We ran PBEsol on Ca4NSbBr2 [No. 119] and found that its formation energy is -1.35 eV/atom. When Bi3AgNa2S6 [No. 12] is calculated with PBE, the shortest distance from Na to its first shell of neighbours is 2.894 Å and the longest distance from Na to its first shell of neighbours is 2.951 Å. We ran PET-OMat-S (machine-learned potential) on TiPbLi2Se4 [No. 25] (remark: without LO-TO splitting) and found that its highest zone-center phonon is 307 cm-1. When ordered Sr0.5Ca0.5RuO3 [No. 38] (-3% uniaxial strain along [010]) is calculated with PBEsol, the density of states within about 0.2 eV of the Fermi level is 0.758 states/eV per atom, the energy relative to the unstrained cell is 11.83 meV/atom and the uniaxial stress, positive in tension is -9.994 GPa. We ran r2SCAN+rVV10 on Ge2In2O5 [No. 164] and found that its electron effective mass is 0.20 m_e. We ran MACE-MPA-0 (machine-learned potential) on MoNbN2 [No. 44] (remark: without LO-TO splitting) and found that its highest zone-center phonon is 584 cm-1. We ran PET-MAD-S 1.6 (machine-learned potential) on TaNb2CN2 [P-6m2] (+4.5% biaxial strain in the (0001) plane) and found that its volume is 12.0 Å³/atom. When NbSiC2 [R3m] is calculated with r2SCAN+rVV10, the density of states within about 0.2 eV of the Fermi level is 0.442 states/eV per atom and the mean Fermi velocity is 3.436 10⁵ m/s. We ran HSE06 on KFeTi2O6 [P4/mmm] and found that its largest spin moment on one atom is 4.181 μB. When MnCo2 [Fd-3m] is calculated with LDA, the formation energy is 0.25 eV/atom. We ran PBE on TiVC2 [R-3m] and found that its lattice constant a is 3.001 Å, its lattice constant c is 14.73 Å, its density is 5.324 g/cm³ and its mean distance to the nearest neighbour is 2.112 Å. We ran GFN1-xTB (tight binding) on ordered In0.75Ga0.25N [No. 156] (+0.5% biaxial strain in the (0001) plane) and found that its volume is 16.2 Å³/atom. We ran PBEsol on NbAlC2 [No. 187] and found that its bulk modulus is 207 GPa. When Ni2PdFe [No. 160] is calculated with EAM (force field), the lowest optical phonon at the zone centre (negative if imaginary) is 70.98 cm⁻¹. We ran r2SCAN+D4 on wurtzite indium(III) arsenide [No. 186] (remark: without LO-TO splitting) and found that its highest zone-center phonon is 215 cm-1. When InAs (P63mc) is measured, the highest zone-centre phonon is 217.2 cm⁻¹ (nanostructure, 78 K, Raman scattering). When AlNi2W [No. 225] (at 16 GPa) is calculated with PET-OMAD-S (machine-learned potential) (remark: without LO-TO splitting), the highest zone-center phonon is 344 cm-1. We ran MACE-MPA-0 (machine-learned potential) on bismuth antimonide (BiSb) [No. 11] and found that its shear modulus (Hill average) is 10.52 GPa and its Young's modulus (Hill average) is 28.34 GPa. When WTiS3Se [P3m1] is calculated with r2SCAN+D3(BJ), the density is 5.900 g/cm³, the mean distance to the nearest neighbour is 2.437 Å, the lattice constant a is 3.278 Å, the lattice constant c is 12.30 Å and the mean distance from the Ti site to its 6 nearest neighbours is 2.419 Å. When Sn6Cu5Co [No. 148] (+1.5% biaxial strain in the (0001) plane) is calculated with PBE, the density of states within about 0.4 eV of the Fermi level is 0.486 states/eV per atom, the energy relative to the unstrained cell is 3.327 meV/atom and the mean in-plane stress, positive in tension is 2.174 GPa. When TiSnAs2Se2 [Imm2] is calculated with r2SCAN+rVV10, the density of states within about 0.2 eV of the Fermi level is 0.639 states/eV per atom. We ran LDA on a sheet of ordered Sn0.5Ge0.5Se (+3% biaxial strain in its plane) and found that its energy relative to the unstrained cell is 12.91 meV/atom and its mean in-plane stress, positive in tension is 3.007 N/m. We ran PBE on cubic barium titanium oxide [No. 221] and found that its volume is 13.0 Å³/atom. When it is measured, the volume is 13.14 Å³/atom (298 K, diffraction). When ordered Zr1.5Ti0.5O3Se [No. 6] is calculated with r2SCAN, the computed smallest direct gap is 1.400 eV. When ordered CdSnS1.5Te0.5 [No. 47] (at 4 GPa) is calculated with WC, the computed band gap is 0.00 eV.